DFT results

r²SCAN+rVV10 gives LuAgSe2 [P-3m1] a volume of 23.0 Å³/atom.
DFT (r2SCAN) predicts that Ba7NiAl6Si7 [P-6m2] has a volume of 27.4 Å³/atom.
DFT (r2SCAN) gives BaGe2 [Fd-3m] a volume of 25.3 Å³/atom. Experimentally, BaGe2 (I41/amd) has a volume of 27.76 Å³/atom (diffraction).
DFT (r2SCAN) predicts that AgCuO2 [C2/m] has a volume of 12.0 Å³/atom. In the lab, AgCuO2 (R-3m) shows a volume of 12.39 Å³/atom (diffraction).
r²SCAN+rVV10 gives NaPF6 [P63] a volume of 14.0 Å³/atom. In experiments on NaPF6 (Fm-3m), the volume is 13.79 Å³/atom (diffraction).
r²SCAN+rVV10 predicts that Ta(TeO3)2Cl [R-3m] has a volume of 17.1 Å³/atom.
hybrid DFT (HSE06) gives gamma′-GaSe a volume of 27.7 Å³/atom. Measurements on GaSe (P63/mmc) find a volume of 24.13 Å³/atom (diffraction).
DFT (r2SCAN) gives Be3AlN3 [R3m] a volume of 7.9 Å³/atom.
DFT-PBEsol gives Sc2AlSi3 [Amm2] a volume of 16.4 Å³/atom.
r²SCAN+rVV10 gives anti-PbCl2-type Cs2S a volume of 39.0 Å³/atom. In the lab, it shows a volume of 39.93 Å³/atom (diffraction).
DFT (r2SCAN) predicts that TlScO2 [Pmmn] has a volume of 16.0 Å³/atom.
DFT (r2SCAN) predicts that NaAuTe [Cmcm] has a volume of 29.6 Å³/atom. When NaAuTe (P63/mmc) is measured, the volume is 25.54 Å³/atom (diffraction).